{"formula": "Ga2InAs3", "sg": "I-4m2", "xc": "DFT-HSE06", "calculated direct gap E_g,dir [eV]": 0.581}
{"formula": "InBAsP(100) surface", "sg": "Pmn21", "case": "thickness t = 3.7 Å", "xc": "DFT-PBEsol", "calculated direct gap E_g,dir [eV]": 1.632}
{"formula": "β-SbO2", "sg": "C2/c", "xc": "DFT-PBE", "calculated direct gap E_g,dir [eV]": 2.410, "experiment": "SbO2 (Pna21): band gap 3.26 eV (powder, UV-vis absorption at room temperature)"}
{"formula": "diamond cubic Si", "sg": "Fd-3m", "case": "(111) surface, 12.6 Å film, hydrogen-capped", "xc": "HSEsol", "calculated direct gap E_g,dir [eV]": 2.415, "experiment": "bulk Si (Fd-3m): smallest direct gap 3.4 eV (298 K, at Γ)"}
{"formula": "ZrSSe", "sg": "P3m1", "case": "isolated sheet, 1L", "xc": "HSE06@PBE", "calculated direct gap E_g,dir [eV]": 2.373}
{"formula": "h-MgO(11-20) surface", "case": "thickness t = 7.0 Å", "xc": "DFT-PBE", "calculated direct gap E_g,dir [eV]": 3.059, "experiment": "bulk MgO (Fm-3m): band gap 7.8 eV"}
{"formula": "Ge2SSe", "sg": "P21/m", "case": "isolated sheet, 2-layer", "xc": "GLLB-SC", "calculated direct gap E_g,dir [eV]": 2.278, "experiment": "bulk Ge2SSe (alloy, Pnma): smallest direct gap 1.38 eV (polarised absorption and photoreflectance)"}
{"formula": "Hg2SSe(11-20) surface", "sg": "P3m1", "case": "thickness t = 6.4 Å", "xc": "DFT-PBEsol", "calculated direct gap E_g,dir [eV]": 1.227}
{"formula": "WAu2S4", "sg": "P-42m", "case": "isolated sheet, 2-layer", "xc": "HSE06@PBE", "calculated direct gap E_g,dir [eV]": 1.847}
{"formula": "CdYRbAs2(010) surface", "sg": "Cmc21", "case": "thickness t = 7.5 Å", "xc": "PBE0@PBE", "calculated direct gap E_g,dir [eV]": 1.718}
{"formula": "SiGe(10-10) surface", "sg": "R-3m", "case": "3.4 Å slab, dangling bonds saturated with H", "xc": "HSE06@PBE", "calculated direct gap E_g,dir [eV]": 3.069}
{"formula": "zuktamrurite (FeP2)", "case": "(010) slab, thickness t = 16.9 Å", "xc": "DFT-PBE", "remark": "doubtful: the gap is so narrow that the bands may be crossed or inverted", "calculated direct gap E_g,dir [eV]": 0.287}
{"formula": "wurtzite CdTe(11-20) surface", "sg": "P63mc", "case": "thickness t = 14.0 Å", "xc": "DFT-PBE", "calculated direct gap E_g,dir [eV]": 1.292, "experiment": "CdTe (P63mc): band gap 1.47 eV (film, UV-Vis absorption)"}
{"formula": "sphalerite (ZnS)", "case": "(110) slab, thickness t = 7.7 Å", "xc": "DFT-PBE", "calculated direct gap E_g,dir [eV]": 2.422, "experiment": "bulk ZnS (sphalerite, F-43m): band gap 3.6 eV (at Γ)"}
{"formula": "HfSnO4", "sg": "Cmmm", "case": "(100) surface, 6.7 Å film", "xc": "DFT-PBE", "calculated direct gap E_g,dir [eV]": 1.551}
{"formula": "HfOS", "sg": "P213", "case": "(001) surface, 5.6 Å film", "xc": "PBE0@PBE", "calculated direct gap E_g,dir [eV]": 4.590}
{"formula": "SnGe2S3", "sg": "P3m1", "case": "(11-20) surface, 5.8 Å film", "xc": "DFT-HSE06", "calculated direct gap E_g,dir [eV]": 1.093}
{"formula": "BN", "sg": "Fmm2", "case": "sheet, 3 layers", "xc": "HSE06@PBE", "calculated direct gap E_g,dir [eV]": 5.530, "experiment": "BN (hexagonal (layered), P63/mmc): smallest direct gap 6.42 eV (film, 300 K, photocurrent excitation spectroscopy)"}
{"formula": "Sc2CS(11-20) surface", "sg": "P3m1", "case": "thickness t = 5.7 Å", "xc": "HSE03", "calculated direct gap E_g,dir [eV]": 1.453}
{"formula": "B4N3P", "sg": "Cm", "xc": "HSE06@PBE", "calculated direct gap E_g,dir [eV]": 2.944}
{"formula": "SnSi5", "sg": "Imm2", "xc": "DFT-PBE", "calculated direct gap E_g,dir [eV]": 0.575}
{"formula": "CuPt-ordered GaAlAs2", "sg": "R3m", "case": "(11-20) surface, 4.1 Å film", "xc": "HSEsol", "calculated direct gap E_g,dir [eV]": 2.538}
{"formula": "SnBiSbTe4", "sg": "R3m", "case": "sheet, 2 layers", "xc": "HSEsol", "calculated direct gap E_g,dir [eV]": 0.651}
{"formula": "LiSbS2(001) surface", "sg": "C2/c", "case": "thickness t = 8.2 Å", "xc": "PBE+D3(BJ)", "calculated direct gap E_g,dir [eV]": 0.449}
{"formula": "AlGa3PAs3(010) surface", "sg": "Cm", "case": "thickness t = 6.0 Å", "xc": "HSE06@PBE", "calculated direct gap E_g,dir [eV]": 1.139}
{"formula": "TiCdCl6", "sg": "C2", "xc": "HSEsol", "calculated direct gap E_g,dir [eV]": 3.183}
{"formula": "ZnCdS2(11-20) surface", "sg": "P3m1", "case": "thickness t = 3.9 Å", "xc": "HSE06@PBE", "calculated direct gap E_g,dir [eV]": 3.718}
{"formula": "Ga2TeSe", "sg": "P63mc", "case": "sheet, 1 layer", "xc": "HSE06@PBE", "calculated direct gap E_g,dir [eV]": 1.927, "experiment": "GaTe0.5Se0.5 (alloy, monoclinic, C2/m): band gap 1.8 eV (nanostructure, photoluminescence)"}
{"formula": "half-Heusler BiCoZr(110) surface", "case": "thickness t = 4.4 Å", "xc": "HSE03", "calculated direct gap E_g,dir [eV]": 0.784}
{"formula": "Li5NCl2(11-20) surface", "sg": "R-3m", "case": "thickness t = 7.2 Å", "xc": "DFT-HSE06", "calculated direct gap E_g,dir [eV]": 2.548}
{"formula": "LiAlO2", "sg": "P41212", "case": "(001) surface, 4.7 Å film", "xc": "DFT-PBE", "calculated direct gap E_g,dir [eV]": 3.496}
{"formula": "NaSb(001) surface", "sg": "P21/c", "case": "thickness t = 16.4 Å", "xc": "DFT-PBEsol", "calculated direct gap E_g,dir [eV]": 0.815, "experiment": "bulk NaSb (monoclinic, P21/c): band gap 0.8 eV (approximate)"}